DFT results

* Ni2TiAl in Fm-3m: revTPSS volume 12.4 Å^3/atom
* lithium gallate (LiGaO2) in Pna21: r2SCAN cohesion energy 4.74 eV/atom
* sodium manganese trifluoride (NaMnF3) in Pnma: PBE0 calculated smallest direct gap 5.79 eV
* alpha-niobium dioxide in I41/a: PBEsol (remark: of the electrons alone, at long wavelengths) n 3.81, Δn 0.348
* α-cadmium sulfate in Pmn21: LDA volume 11.6 Å^3/atom; vs experimental value: volume 12.12 Å³/atom (diffraction)
* zircon-type lutetium orthovanadate in I41/amd: r2SCANh (remark: the highest polar mode's) TO phonon wavenumber at the Brillouin zone centre 837 cm⁻¹
* calcium magnesium silicide (CaMgSi) in Pnma: OFR2 lattice parameter a 7.414 angstrom, lattice constant b 4.390 angstrom, cell parameter along the c axis 8.244 angstrom; vs experimental value: a = 7.482, b = 4.432, c = 8.313 Å (on the paper's own axes)
* calcium titanium silicate (CaTiSiO5) in C2/c: r2SCAN0 elastic constant C33 277 GPa, elastic constant C44 57.8 GPa, elastic constant C66 78.4 GPa
* alpha-alumina in R-3c: vdW-DF2 bulk elastic modulus 219 GPa; vs experimental value: bulk modulus 255 GPa
* NbCo3 intermetallic in P63mc: revTPSS heat of formation -0.11 eV/atom; vs experimental value: NbCo3 (phase not stated): formation enthalpy -14.1 kcal/mol (298 K)
* orthorhombic silver sulfate in Fddd: LAK calculated smallest direct gap 2.00 eV
* C15 V2Zr in Fd-3m: RPBE heat of formation 0.05 eV/atom